Simulation summary

With optB88-vdW, we obtain for B33 ZrNi (Cmcm) a ΔEf of -0.52 eV/atom. Experimentally, ZrNi (Cmcm) has a formation enthalpy of -101 kJ/mol (298 K, direct synthesis calorimetry).
Calculations on AlCr2C MAX phase (No. 194) with BEEF-vdW yield a volume of 11.2 Å³ per atom.
Calculations on Al2ZnO4 spinel (No. 227) with revPBE+D3 (remark: the highest of several) yield a zone-centre longitudinal optic mode frequency of 809 cm⁻¹.
With LC-ωPBE, we obtain for nickel tungsten oxide (NiWO4) (No. 13) (at the r2SCAN+U geometry) a calculated bandgap energy of 9.17 eV. When it is measured, the band gap is 2.97 eV (wolframite).
With r2SCAN, we obtain for intermetallic YCu2 (No. 74) a bulk modulus of 87 GPa.
With BEEF-vdW, we obtain for millerite (NiS) (No. 160) a ΔEf of -0.32 eV/atom. In the lab, NiS (R3m) shows a formation enthalpy of -84.9 kJ/mol (millerite, 298.15 K).
Calculations on chromium gallium carbide (Cr2GaC) (No. 194) with r2SCAN (remark: in its own antiferromagnetic order) yield a total magnetic moment per atom of 0.00 μB/atom.
Calculations on barium mercury sulfide (Ba2HgS5) (No. 62) with BLYP yield a volume of 30.8 Å³ per atom. Measurements on it find a volume of 27.67 Å³/atom (293 K, diffraction).
Calculations on zinc-blende ZnSe (No. 216) with revPBE (remark: without LO-TO splitting) yield a highest-frequency Γ mode without LO–TO splitting of 187 cm⁻¹. As measured, it has a highest zone-centre phonon of 205 cm⁻¹ (zinc blende, powder, 300 K, Raman scattering).
With HSE06, corrected for spin-orbit coupling, we obtain for Pr2Te4O11 (No. 15) a ΔEf of -1.79 eV/atom.
With PBE, we obtain for SrAuSi3 (I4mm) a ΔEf of -0.37 eV/atom.
With r2SCAN, we obtain for PbFeO(BO3) (Pnma) a lattice constant a of 7.046 Å, a unit-cell parameter b of 5.975 Å and a c of 8.388 Å. Experiment gives it a = 6.984, b = 5.974, c = 8.345 Å (diffraction, on the paper's own axes).
With rVV10, we obtain for Cs2CuNbSe4 (Fddd) a lattice constant a of 5.845 Å, a unit-cell parameter b of 14.517 Å and a c of 25.262 Å. Experiment gives it a = 5.804, b = 14.486, c = 25.418 Å (293 K, X-ray diffraction, on the paper's own axes).
Calculations on RbTi2P3O12 (No. 167) with optB86b-vdW yield an orientation-averaged shear modulus G of 57.6 GPa, a tensile modulus (isotropic) of 149 GPa, an isotropic Poisson ratio ν of 0.289, a C11 of 163 GPa, a C12 of 66.1 GPa and a C13 of 102 GPa.
Calculations on strontium niobium oxide (Sr5Nb4O15) (No. 165) with PBE yield a volume of 13.6 Å³ per atom. Experimentally, it has a volume of 13.30 Å³/atom (293 K, diffraction).
With r2SCAN+rVV10, we obtain for Heusler Ni2VSn (Fm-3m) a ΔEf of -0.15 eV/atom.
Calculations on calcium boride (CaB6) (No. 221) with optB86b-vdW yield a ΔEf of -0.42 eV/atom. In the lab, CaB6 (Pm-3m) shows a formation enthalpy of -28.6 kcal/mol (298 K).
With RPBE, we obtain for intermetallic HoPt2 (No. 227) a volume of 19.2 Å³ per atom. Experimentally, it has a volume of 18.19 Å³/atom (diffraction).
With PBE, we obtain for rock-salt CaTe a ΔEf of -1.66 eV/atom. Measurements on it find a formation enthalpy of -1.41 eV/atom.
With PBEsol, we obtain for mullite-type Ga4Bi2O9 a C33 of 204 GPa, a C44 of 62.1 GPa and a C66 of 70.9 GPa.
With B3LYP, we obtain for osmium oxide (OsO4) (No. 15) (remark: it relaxed far from the starting structure) a calculated lowest direct bandgap of 5.48 eV.
With revTPSS, we obtain for CsCl-type CsI (No. 221) (remark: without LO-TO splitting) a highest-frequency Γ mode without LO–TO splitting of 54 cm⁻¹. As measured, it has a highest zone-centre phonon of 63.7 cm⁻¹ (give or take 1.7).
With MS2, we obtain for CsCl-type CoHf a ΔEf of -0.48 eV/atom. In experiments on it, the formation enthalpy is -85.7 kJ/mol, or -0.444 eV per atom (by direct synthesis calorimetry).
Calculations on olivine-type Mg2GeSe4 with PBE yield a ΔEf of -0.84 eV/atom.